DFT results

L12 Al3Ti by EAM (force field) => total energy with respect to the I4/mmm structure -14.23 meV/atom
Sn2NbS6 (#148) by rVV10 => c33 33.48 GPa, c44 9.94 GPa, Poisson's ratio ν_H in the Hill approximation 0.272
Bi2SrO4 (#166), [11-20] axis strained uniaxially by +4.5% by evGW0@r²SCAN => theoretical minimum direct band gap 3.584 eV
AuLiZr2 (#123) by r2SCAN => cell volume per atom 19 Å3/atom
K2FrI2Br (#8) by TM => cell volume per atom 45 Å3/atom
ordered BaSe0.25Te0.75 (#47) by HSE06 => theoretical minimum direct band gap 2.371 eV
ZrMg (#129) by r2SCAN => unit-cell parameter a 3.078 Å, c 9.717 Å, mass per unit volume 4.168 g/cm^3, mean NN distance 3.078 Å
Rh3Y2LaC6 (#5) by SevenNet-l3i5 (machine-learned potential) => cell volume per atom 14 Å3/atom
MgTi5Al2 (Cmmm) by r2SCAN => avg. distance from Mg to its 12 NNs 2.910 Å
CuAuSi (#216) by r²SCAN+D3(BJ) => density of states within about 0.2 eV of the Fermi energy 0.343 states/eV per atom, average Fermi velocity 11.70 10⁵ m/s
K2NaLiZn2S4 (C222) by PBEsol => ΔE_f -1.0 eV/atom
Be4NaP3 (#166) by HSE06 => theoretical minimum direct band gap 2.817 eV
Sb2SnSe5 (#1) by r²SCAN+D3(BJ) => cell volume per atom 33 Å3/atom
B2PAs (#115), shear strain of +4.5% between the [100] and [001] directions by PBEsol (remark: without LO-TO splitting) => highest-frequency Γ mode without LO–TO splitting 780 cm⁻¹
SnAuCu (#216) by GAM => cell volume per atom 22 Å3/atom
IrRh5 (#123) by PBEsol => density of states within about 0.2 eV of the Fermi energy 1.202 states/eV per atom, isotropically averaged Drude plasma energy 9.295 eV, bare in-plane plasma frequency ω_p,ab 9.496 eV, intraband plasma energy for polarisation parallel to the c axis 8.878 eV, orientation-averaged ρλ product 3.658 10⁻¹⁶ Ω m², basal-plane ρλ 3.492 10⁻¹⁶ Ω m²
elpasolite AlKCs2F6 by LDA => cell volume per atom 16 Å3/atom
CoMn3 (#221), at the lattice parameters of Mn3Ir by HSE06 => density of states within about 0.2 eV of the Fermi energy 0.373 states/eV per atom, degree of spin polarisation around E_F -25.94 %, largest local spin magnetic moment μ_spin 4.198 μB
SnCsFBr2 (#11), at p = 6 GPa by HSE03+SOC => lowest zone-centre optic mode frequency (negative when imaginary) 47.53 cm⁻¹
RuAl (#123) by r2SCAN => 300 K lattice-scattering resistivity in the basal plane 6.816 micro-ohm cm, ρ_ph(300 K) along c 6.815 micro-ohm cm, EPC constant λ 0.383, mean free path of electrons at 300 K 8.838 nm [measured: RuAl (Pm-3m): resistivity = 14.3 μΩ cm (polycrystal, 300 K, van der Pauw)]
PtB (#62) by r2SCAN => density of states within about 0.2 eV of the Fermi energy 0.164 states/eV per atom
TiHfTaGe6 (P2), at 1.5 GPa by r2SCAN (remark: without LO-TO splitting) => highest-frequency Γ mode without LO–TO splitting 281 cm⁻¹
ordered Sn0.5Ge0.5Se0.5Te0.5 (#160) by PET-OMat-S (machine-learned potential) => lowest zone-centre optic mode frequency (negative when imaginary) 51.48 cm⁻¹, isotropic average of the lattice thermal conductivity tensor at 300 K 1.738 W m⁻¹ K⁻¹, in-plane (⊥ c) lattice thermal conductivity at 300 K 2.010 W m⁻¹ K⁻¹, κ_ph ∥ c at 300 K 1.194 W m⁻¹ K⁻¹, average κ_L at 300 K (isotopically pure) 1.760 W m⁻¹ K⁻¹
LiYSTe (P3m1) by MACE-MPA-0 (machine-learned potential) (remark: without LO-TO splitting) => highest-frequency Γ mode without LO–TO splitting 362 cm⁻¹
SnCdAs2 (#115) by PBEsol => K_0 55 GPa
WMoRu (P4/nmm), on the lattice of NbMoRu by LDA => theoretical E_gap 0.0 eV
Mg2SeTe (P4/mmm) by LAK => ΔE_f -1.0 eV/atom
Ag (#225), (111) plane strained biaxially by +1.5% by r2SCAN => density of states within about 0.2 eV of the Fermi energy 0.260 states/eV per atom, average Fermi velocity 14.68 10⁵ m/s, isotropically averaged Drude plasma energy 9.270 eV, bare in-plane plasma frequency ω_p,ab 9.232 eV, intraband plasma energy for polarisation parallel to the c axis 9.347 eV, orientation-averaged ρλ product 8.604 10⁻¹⁶ Ω m² [measured: unstrained Ag (Fm-3m): plasma energy = 9.01 eV, plasma energy = 9.2 eV (Drude fit with constant interband permittivity)]
MnRb2Cl4Br2 (#139) by rSCAN => largest local spin magnetic moment μ_spin 3.129 μB
Ga5P2Sb3 (I-4m2), on the lattice of Al5P2Sb3 by TASK => theoretical minimum direct band gap 0.845 eV [measured: GaP0.40Sb0.60 (alloy, zinc blende, F-43m): band gap = 1.04 eV (film, 300 K, spectroscopic ellipsometry)]
InSb (#129), at the lattice parameters of InBi by LDA => lowest zone-centre optic mode frequency (negative when imaginary) 43.96 cm⁻¹
Sr2LuPO6 (Fm-3m) by PBEsol (remark: without LO-TO splitting) => highest-frequency Γ mode without LO–TO splitting 834 cm⁻¹